- PdNiAl3 (P3m1, #156): LDA volume per atom 14.3 A^3/atom
- CeB2C2 (P4/mbm, #127): SevenNet-0 (machine-learned potential) volume per atom 10.8 A^3/atom [lab value: volume = 11.22 Å³/atom (diffraction)]